Compound & Symmetry & System & Method & Remark & Volume [Å³/atom] & experiment \\
\hline
SrBaP2O6 & Cm, monoclinic & - & DFT-PBEsol & - & 15 & - \\
Co2MgAsP & Fmm2, orthorhombic & Fmm2 ordering & DFT-r2SCAN & - & 14 & - \\
Ti-Ag compound TiAg & P4/mmm, tetragonal & - & DFT-r2SCAN & - & 17 & volume 17.17 Å³/atom (diffraction) \\
Sc-Fe-Ru-Pd compound Sc8Fe3RuPd4 & I4/mmm, tetragonal & external pressure of 12 GPa & DFT-r2SCAN & - & 15 & - \\
SiO2 & Cc, monoclinic & - & DFT-PBEsol & - & 15 & volume 14.74 Å³/atom (diffraction) \\
Sr-Au-Sn-Pb compound Sr3Au2Sn3Pb & P1, triclinic & ordered Cm structure with 33% unlike-atom pairs & DFT-PBEsol & - & 28 & - \\
Mg2Zn3S2Se3 & Imm2 & - & PET-OMat-S (machine-learned potential) & - & 23 & - \\
Ir-Cu-Al compound Ir3CuAl4 & P4/mmm, tetragonal & - & DFT-PBEsol & - & 13 & - \\
Co-Pd compound CoPd & R-3m, rhombohedral & external pressure of 3 GPa & SevenNet-l3i5 (machine-learned potential) & - & 13 & - \\
SrNa2SiSe4 & I-42m, tetragonal & - & DFT-PBEsol & - & 26 & - \\
Ge3SeTe2 & Pmmn, orthorhombic & - & DFT-r2SCAN & - & 26 & - \\
GeBi2Te4 & I-4m2 & - & MACE-MPA-0 (machine-learned potential) & - & 34 & GeBi2Te4 (R-3m): volume 29.61 Å³/atom (diffraction) \\
FeCo4Ni8 & C2/m & at 6 GPa & MEAM (force field) & - & 11 & - \\
RhCaO6Br & P312, trigonal & - & DFT-HSE06 & - & 12 & - \\
C12H4I4O2S4 & P-1, triclinic & - & optPBE-vdW & - & 18 & volume 17.76 Å³/atom (300 K, diffraction) \\
V-Au compound VAu7 & I4/mmm, tetragonal & - & DFT-r2SCAN & - & 17 & - \\
rubidium lanthanum sulfide RbLaS2 & P63/mmc, hexagonal & - & DFT-r2SCAN & - & 31 & RbLaS2 (R-3m): volume 30.54 Å³/atom (293 K, diffraction) \\
Ta-Ru compound Ta3Ru & Pm-3n, cubic & - & OFR2 & - & 17 & - \\
Pt3Ni2CuAl6 & Cmmm & -0.75% biaxial strain in the (001) plane & DFT-r2SCAN & - & 13 & - \\
Cr-Co compound CrCo3 & I4/mmm, tetragonal & +1% biaxial strain parallel to (001) & DFT-PBEsol & doubtful & 10 & - \\
InKPo & P21/m, monoclinic & - & DFT-r2SCAN & - & 39 & - \\
PtSiGe & P4/nmm, tetragonal & - & DFT-r2SCAN & - & 17 & - \\
Hf-Ir compound Hf3Ir & Pm-3n, cubic & - & DFT-r2SCAN & - & 19 & - \\
Mg-Ni-Pd-Ga compound Mg3Ni2PdGa3 & P-6, hexagonal & uniaxially strained by +2% along [11-20] & DFT-r2SCAN & - & 15 & - \\